First-principles data

Q: What does r2SCAN give for B1 sodium bromide (at 4.5 GPa)?
A: The calculated E_g (direct) is 5.569 eV.
As measured, NaBr (Fm-3m) at ambient pressure has a band gap of 7.1 eV.

Q: What does HSE03 give for monoclinic Ti3SiO8 [P2/m] (-3.6% biaxial strain in the (001) plane, other dimensions held)?
A: The calculated E_g (direct) is 2.994 eV.

Q: What does r2SCAN give for wurtzite indium(III) antimonide (remark: doubtful: the gap is so narrow that the bands may be crossed or inverted)?
A: The calculated E_g (direct) is 0.051 eV.
As measured, InSb (ZnS type, F-43m) has a band gap of 0.17 eV (298 K).

Task: estimate the HSE06 result for HfVO4 [P21] (no spin) (remark: doubtful: the k-points may have missed a band edge, or a crossing of bands).
Answer: calculated E_g (direct) 0.477 eV

Task: estimate the GW (G0W0@PBE) result for Sr2HfPbO6 [Fm-3m].
Answer: calculated E_g (direct) 3.697 eV

Q: What does HSE06@PBE give for monoclinic ordered MoS1.25Se0.75 [Pm] (-1.6% biaxial strain in the (001) plane)?
A: The calculated E_g (direct) is 1.560 eV.

Task: estimate the r2SCAN result for orthorhombic AlInAsSb [Pmm2].
Answer: calculated E_g (direct) 0.409 eV

Task: estimate the HSE06@PBE result for trigonal AlGaIn2N4 [P3m1].
Answer: calculated E_g (direct) 1.535 eV

Q: What does r2SCANh give for monoclinic VTa3O10 [Pm] (at 20 GPa)?
A: The calculated E_g (direct) is 3.010 eV.

Q: What does LDA give for In5GaN6 [P31m] (+1% uniaxial strain along [1-100]) (remark: doubtful: the gap is so narrow that the bands may be crossed or inverted)?
A: The calculated E_g (direct) is 0.064 eV.

Q: What does GW (G0W0@PBE) give for rhombohedral ordered Sc0.5Al0.5N [R-3m]?
A: The calculated E_g (direct) is 3.872 eV.

Q: What does PBE+D3 give for orthorhombic AlB7P8 [Fmm2]?
A: The calculated E_g (direct) is 0.736 eV.

Q: What does PBE give for monoclinic TaLaPb2O6 [C2/m] (on the lattice of Ba2LaTaO6)?
A: The calculated E_g (direct) is 2.002 eV.

Task: estimate the HSE06 result for monoclinic SnSi2O6 [C2] (-3% uniaxial strain along [100]).
Answer: calculated E_g (direct) 5.452 eV

Task: estimate the PBE0@PBE result for NaLaHf2O6 [P4/mmm] (at 6 GPa).
Answer: calculated E_g (direct) 6.297 eV

Q: What does LDA give for orthorhombic TiZrBa2O6 [Pmm2] (+3% biaxial strain in the (001) plane, other dimensions held)?
A: The calculated E_g (direct) is 2.543 eV.

Q: What does HSEsol give for calcite-type AlBO3 [R-3c]?
A: The calculated E_g (direct) is 7.905 eV.

Q: What does PBE0@PBE give for cubic Si3N4 (silicon nitride) [I-43d] (on the lattice of Ge3N4)?
A: The calculated E_g (direct) is 4.714 eV.
As measured, unstrained Si3N4 (γ, spinel, Fd-3m) has a band gap of 5.05 eV.

Task: estimate the HSE06+D3(BJ) result for CdCuF3 [P2/m] (on the lattice of CaCuF3).
Answer: calculated E_g (direct) 3.038 eV

Q: What does HSE06 give for trigonal Al4TeSe2S [P3m1] (+2.25% shear strain between [1-100] and [11-20])?
A: The calculated E_g (direct) is 2.020 eV.

Task: estimate the PBE0 result for orthorhombic Ti2ZrHfS8 [C222].
Answer: calculated E_g (direct) 1.187 eV

Task: estimate the GLLB-SC result for trigonal ordered Mg0.5Zn0.5O [P3m1].
Answer: calculated E_g (direct) 3.872 eV
Experiment gives Mg0.5Zn0.5O (alloy, P63mc) a band gap of 4.5 eV (film).

Q: What does GW (G0W0@PBE) give for cubic indium(III) phosphide [F-43m] (-2% uniaxial strain along [111])?
A: The calculated E_g (direct) is 1.216 eV.
As measured, unstrained InP (F-43m) has a band gap of 1.35 eV (300 K).

Task: estimate the LDA result for hexagonal boron nitride (-3% uniaxial strain along [1-100], other dimensions held).
Answer: calculated E_g (direct) 3.519 eV
Experiment gives BN (hexagonal (layered), P63/mmc) a smallest direct gap of 6.42 eV (film, 300 K, photocurrent excitation spectroscopy).